Computed values

r2SCAN+D3(BJ) run on C14H16Ag2N6O8 [P-1, triclinic], at 4 GPa finished: volume = 8.4 Å³/atom [observed: C14H16Ag2N6O8 (P-1) at ambient pressure: volume = 10.18 Å³/atom (153 K, diffraction)]